DFT results

Q: What does revPBE+D3 give for pyrope garnet Al2Mg3Si3O12 (remark: without LO-TO splitting)?
A: The highest phonon wavenumber at q = 0 (without LO–TO splitting) is 1043 cm⁻¹.

Task: estimate the vdW-DF2 result for Cs2HgCl4 in Pnma.
Answer: calculated band gap Eg 2.42 eV

Q: What does r2SCAN+D4 give for MnCoNiLi3O6 in C2, no. 5?
A: The Ni spin moment is 1.60 μ_B and the Mn spin moment is 2.54 μ_B.

Q: What does r2SCAN+D3 give for B19 PdTi (remark: in its own antiferromagnetic order)?
A: The magnetic moment per atom is 0.00 μB per atom.

Q: What does optB88-vdW give for RbBiGeS4 in P21/c?
A: The ΔEf is -0.72 eV atom⁻¹.

Q: What does DFT-PBEsol give for Ti10SrBa9O30 in P4, no. 75?
A: The ΔEf is -3.22 eV atom⁻¹.

Task: estimate the revPBE result for red bronze KMo3O9 in C2/m.
Answer: calculated lowest direct bandgap 0.69 eV

Q: What does BLYP give for hexagonal close-packed thulium?
A: The cell volume per atom is 31.1 Å^3/atom.
Experiment gives it a volume of 30.10 Å³/atom (diffraction).

Q: What does PBE+D3 give for smithsonite (zinc(II) carbonate) in R-3c, no. 167?
A: The bulk modulus is 125 GPa.
Experiment gives it a bulk modulus of 124 GPa (compression equation of state).

Q: What does AM05 give for demicheleite-(I) (bismuth thioiodide) (remark: it relaxed far from the starting structure)?
A: The lattice parameter a is 8.640 angstrom, the lattice constant b is 4.128 angstrom and the c-axis lattice parameter is 11.202 angstrom.
In the lab, it shows a = 8.516, b = 4.176, c = 10.264 Å (powder, 300 K, synchrotron XRD, on the paper's own axes).

Task: estimate the BLYP result for rhombohedral tetraboron carbide.
Answer: elastic tensor component C33 519 GPa, elastic tensor component C44 155 GPa and elastic tensor component C66 200 GPa

Task: estimate the RPBE result for rock-salt muriate of potash in Fm-3m, no. 225.
Answer: εs 6.6
Experiment gives it a static permittivity of 4.49 (4.2 K).

Q: What does B3LYP give for monoclinic bismuth iron molybdate?
A: The ΔEf is -1.76 eV atom⁻¹.

Task: estimate the r2SCAN0 result for pyrite-type ruthenium(IV) sulfide (on the r2SCAN structure).
Answer: calculated band gap Eg 2.60 eV
Measurements on it find a band gap of 1.4 eV (laurite, approximate value).

Task: estimate the DFT-PBE result for chalcopyrite copper iron disulfide.
Answer: cell volume per atom 18.0 Å^3/atom
In experiments on it, the volume is 18.22 Å³/atom (diffraction).

Q: What does revPBE give for Bi4Ge3O12 in I-43d (remark: of the electrons alone, at long wavelengths)?
A: The refraction index is 2.10 and the double refraction is 0.000.
Experiment gives it a refractive index of 2.15 (298 K).

Task: estimate the DFT-PBEsol result for D022 TiAl3 in I4/mmm.
Answer: ΔEf -0.40 eV atom⁻¹
Experiment gives it a formation enthalpy of -142.3 kJ/mol (γ).

Task: estimate the optB86b-vdW result for uranous oxide in Fm-3m, no. 225.
Answer: lattice parameter a 5.394 angstrom
In the lab, it shows a = 5.469 Å (fluorite type).

Task: estimate the PBE0 result for CrB-type niobium monoboride.
Answer: cell volume per atom 11.3 Å^3/atom
As measured, it has a volume of 11.39 Å³/atom (diffraction).

Task: estimate the DFT-PBEsol result for face-centered cubic elemental lead.
Answer: elastic tensor component C33 55.9 GPa, elastic tensor component C44 19.9 GPa and elastic tensor component C66 19.9 GPa
In the lab, it shows a C44 of 14.4 GPa (single crystal, 293 K, adiabatic, vibrating rod resonance).

Task: estimate the r2SCAN+rVV10 result for zircon-type holmium(III) phosphate.
Answer: elastic tensor component C33 398 GPa, elastic tensor component C44 83.1 GPa and elastic tensor component C66 18.8 GPa

Task: estimate the vdW-DF2 result for half-Heusler SnPtMn in F-43m, no. 216.
Answer: ΔEf -0.28 eV atom⁻¹

Q: What does r2SCAN+D4 give for CuAl2-type iron hemiboride?
A: The lattice parameter a is 5.074 angstrom and the c-axis lattice parameter is 4.223 angstrom.
In the lab, it shows a = 5.109 Å (tetragonal).

Task: estimate the G0W0@PBE result for CsCl-type caesium bromide in Pm-3m, no. 221 (on the r2SCAN+rVV10 structure).
Answer: calculated band gap Eg 7.08 eV
Measurements on it find a band gap of 7.3 eV.